Simulation summary

Crystal & Symmetry & Case & Theory & Remark & Result & measured \\
\hline
Mn5Co & P-62m & - & LDA & - & density of states within about 0.2 eV of the Fermi level 1.210 states/eV per atom & - \\
O2 Pr2 S1 & No. 164 & - & r2SCAN & - & energy of formation -3.50 eV per atom & formation enthalpy -1743 kJ/mol (powder, average of compiled experimental values) \\
ZrPt2In & P42/mmc & - & r2SCAN+SOC & - & energy of formation -0.77 eV per atom & - \\
Bi4 S1 Se3 Te2 & No. 160 & - & r2SCAN+rVV10 & - & calculated band gap 0.86 eV & - \\
C4H9N & No. 14 & +2.25% shear strain between [100] and [010] & CAM-B3LYP & doubtful: the cell may not be fully relaxed & calculated band gap 8.68 eV & - \\
C2H6Zn & No. 14 & - & rVV10 & - & calculated band gap 3.99 eV & - \\
mercury oxide HgO & No. 154 & -0.75% biaxial strain in the (10-10) plane & r2SCAN+D4 & - & mean electron mass 1.78 electron masses & - \\
Al4SiC4 & P63mc & at 4.5 GPa & LDA & - & calculated smallest direct gap 1.933 eV & Al4SiC4 (hexagonal wurtzite-type Al4SiC4, P63mc) at ambient pressure: smallest direct gap 3.2 eV (phase modulated spectroscopic ellipsometry) \\
Pb1 Se1 Te1 Zn1 & No. 10 & on the lattice of PbCdSeTe & HSE06 & - & calculated band gap 0.00 eV & - \\
2H-NbS2 & No. 194 & +2% uniaxial strain along [11-20] & PBEsol+DMFT & - & largest lasting moment of a d shell in the paramagnet 0.243 μB; largest instantaneous moment of a d shell 1.692 μB; mass enhancement of the quasiparticles 1.180 & - \\
Al1 In1 P1 Sb1 & No. 6 & - & MS-B86bl & - & hole mass (harmonic mean over directions) 0.171 m_e & - \\
CaZn5O6 & P3m1 & - & MACE-MPA-0 (machine-learned potential) & - & shear modulus (Hill average) 15.67 GPa; Young's modulus (Hill average) 44.92 GPa; elastic constant C11 158.4 GPa; elastic constant C12 91.60 GPa; elastic constant C13 82.05 GPa; elastic constant C33 176.3 GPa & - \\
Ge1 Li2 Se4 Sn1 & No. 8 & on the lattice of Li2SnGeS4 & HSE06 & - & calculated band gap 1.40 eV & - \\
Ni-Sc compound NiSc & No. 221 & - & LDA & - & volume 14.6 Å³ per atom & volume 15.94 Å³/atom (diffraction) \\
C19H14F6N2 & No. 2 & - & HSE06+D3 & - & lattice constant a 8.946 Å; lattice constant b 9.194 Å; lattice constant c 11.31 Å; density 1.529 g/cm³; mean distance to the nearest neighbour 1.188 Å; shortest distance from C to its first shell of neighbours 1.077 Å & a = 8.858, b = 9.351, c = 11.404 Å (single crystal, 90 K, single-crystal X-ray diffraction, on the paper's own axes) \\
zirconium cobalt antimonide Zr2CoSb & No. 11 & - & HSE06 & - & calculated band gap 0.00 eV & - \\
Mo-W-Pt-Cu compound Mo2WPt6Cu3 & No. 65 & +2% biaxial strain in the (001) plane & MS0 & - & density of states within about 0.4 eV of the Fermi level 0.525 states/eV per atom & - \\
vanadium hafnium tantalum silicide VHf2TaSi4 & No. 47 & at 3 GPa & r2SCAN & - & density of states within about 0.2 eV of the Fermi level 0.442 states/eV per atom & - \\
molybdenum arsenide MoAs2 & No. 12 & +3.6% biaxial strain in the (001) plane & AM05 & - & density of states within about 0.2 eV of the Fermi level 0.481 states/eV per atom & - \\
Ti-W-Co compound Ti4WCo & No. 65 & - & HISS+SOC & - & volume 15.3 Å³ per atom & - \\
Sc-Ni-Cu compound Sc2NiCu2 & No. 139 & - & MACE-MPA-0 (machine-learned potential) & - & elastic constant C44 43.55 GPa; Poisson's ratio (Hill average) 0.319; longitudinal speed of sound in a polycrystal 5.124 km/s; transverse speed of sound in a polycrystal 2.640 km/s; elastic Debye temperature 352.9 K & - \\
InSiTe3 & P-31m & - & r2SCAN+D3(BJ) & - & volume 31.3 Å³ per atom & - \\
monoclinic benzene (C6H6) & No. 14 & at 1 GPa & rVV10 & - & calculated smallest direct gap 4.070 eV & - \\
Ta3FeNi & Cmme & - & PBEsol+DMFT & - & calculated band gap 0.00 eV & - \\
barium zirconium oxide Ba2Zr2O5 & No. 123 & - & r2SCAN & - & calculated band gap 0.00 eV & - \\
C6H6N2O2Se & No. 2 & - & r2SCAN+rVV10 & - & energy of formation -0.16 eV per atom & - \\
Mn1 Na1 O5 P1 & No. 2 & - & PBEsol+DMFT & - & largest lasting moment of a d shell in the paramagnet 2.885 μB; largest instantaneous moment of a d shell 3.082 μB & - \\
lead mercury sulfide Pb3Hg2S5 & No. 139 & - & LDA & - & volume 22.7 Å³ per atom & - \\
VFe5Al4 & P4/mmm & - & PBEsol & - & net moment 0.19 μB per atom & - \\
lanthanum titanium oxide La4Ti3O12 & No. 148 & +0.8% biaxial strain in the (0001) plane & r2SCAN & doubtful & mean electron mass 2.01 electron masses & - \\
Y-Zr-Co-Zn compound YZr2Co4Zn & No. 166 & - & TM & - & density of states within about 0.2 eV of the Fermi level 0.589 states/eV per atom; spin polarisation near the Fermi level 21.14 %; largest spin moment on one atom 0.911 μB & - \\
TiMoSeTe3 & P-6m2 & - & MS-PBEl & - & density of states within about 0.4 eV of the Fermi level 0.436 states/eV per atom & - \\